Computed values

HgZnS2 (space group P3m1, no. 156) by PBEsol (remark: without LO-TO splitting) -> highest optical phonon frequency at Γ 325 cm⁻¹
TiWAl2 (space group P4/mmm) by PBE (remark: without LO-TO splitting) -> highest optical phonon frequency at Γ 306 cm⁻¹
hexagonal ZnS, (0001) plane strained biaxially by +3% by PBEsol (remark: without LO-TO splitting) -> highest optical phonon frequency at Γ 330 cm⁻¹; vs experimental value: unstrained ZnS (F-43m): highest zone-centre phonon 277 cm⁻¹ (Raman scattering at room temperature)
L12 ScAl3 (space group Pm-3m, no. 221), external pressure of 10 GPa by PBEsol (remark: without LO-TO splitting) -> highest optical phonon frequency at Γ 388 cm⁻¹
Hf2ZrC2N (space group P3m1) by r²SCAN (remark: without LO-TO splitting) -> highest optical phonon frequency at Γ 656 cm⁻¹
HfPd2Ga (space group Fm-3m) by PET-OMAD-S (machine-learned potential) (remark: without LO-TO splitting) -> highest optical phonon frequency at Γ 149 cm⁻¹
β-CoAl, +1.5% strain applied along the [110] axis by r²SCAN (remark: without LO-TO splitting) -> highest optical phonon frequency at Γ 354 cm⁻¹
NaAu2 (space group Fd-3m) by PET-OMAD-S (machine-learned potential) (remark: without LO-TO splitting) -> highest optical phonon frequency at Γ 205 cm⁻¹
BaCu2S2 (space group I4/mmm, no. 139), (001) plane strained biaxially by -1.5% by PBEsol (remark: without LO-TO splitting) -> highest optical phonon frequency at Γ 308 cm⁻¹
AlB2-type MgB2, (11-20) plane strained biaxially by -1.6% by PBEsol (remark: without LO-TO splitting) -> highest optical phonon frequency at Γ 707 cm⁻¹
rock-salt PbS by LDA (remark: without LO-TO splitting) -> highest optical phonon frequency at Γ 79 cm⁻¹; vs experimental value: highest zone-centre phonon 65.04 cm⁻¹ (300 K, zone-centre TO phonon)
rock-salt HfC, external pressure of 4 GPa by r²SCAN (remark: without LO-TO splitting) -> highest optical phonon frequency at Γ 435 cm⁻¹
TiHfCN (space group P3m1, no. 156) by MACE-MPA-0 (machine-learned potential) (remark: without LO-TO splitting) -> highest optical phonon frequency at Γ 629 cm⁻¹
SnGeSi4 (space group I-4m2, no. 119), (001) plane strained biaxially by +3% by PBEsol (remark: without LO-TO splitting) -> highest optical phonon frequency at Γ 431 cm⁻¹
Ga2AlP2Sb (space group I-4m2, no. 119) by PET-OMAD-S (machine-learned potential) (remark: without LO-TO splitting) -> highest optical phonon frequency at Γ 408 cm⁻¹
ZrVGe2 (space group P4/mmm) by SevenNet-l3i5 (machine-learned potential) (remark: without LO-TO splitting) -> highest optical phonon frequency at Γ 290 cm⁻¹
D022 TiAl3 (space group I4/mmm), +1.6% uniaxial strain along [001], other dimensions held by PET-MAD-S 1.6 (machine-learned potential) (remark: without LO-TO splitting) -> highest optical phonon frequency at Γ 343 cm⁻¹
rock-salt MgO by PBEsol (remark: without LO-TO splitting) -> highest optical phonon frequency at Γ 393 cm⁻¹; vs experimental value: highest zone-centre phonon 396 cm⁻¹ (rocksalt, single crystal, 300 K, infrared spectroscopic ellipsometry)
AlB2N2P (space group P3m1, no. 156) by MACE-MPA-0 (machine-learned potential) (remark: without LO-TO splitting) -> highest optical phonon frequency at Γ 995 cm⁻¹
Zr2NbCN2 (space group I4mm, no. 107) by PET-OMAD-S (machine-learned potential) (remark: without LO-TO splitting) -> highest optical phonon frequency at Γ 612 cm⁻¹
C15 YAl2 by PET-OMAD-S (machine-learned potential) (remark: without LO-TO splitting) -> highest optical phonon frequency at Γ 384 cm⁻¹
B2 ZrRu (space group Pm-3m, no. 221) by PBE (remark: without LO-TO splitting) -> highest optical phonon frequency at Γ 184 cm⁻¹
delta-TiN, [110] axis strained by -3.6%, remaining dimensions unchanged by SevenNet-0 (machine-learned potential) (remark: without LO-TO splitting) -> highest optical phonon frequency at Γ 571 cm⁻¹
AlBP2 (space group P-4m2, no. 115), (110) plane strained biaxially by -2.25% by PET-OMat-S (machine-learned potential) (remark: without LO-TO splitting) -> highest optical phonon frequency at Γ 679 cm⁻¹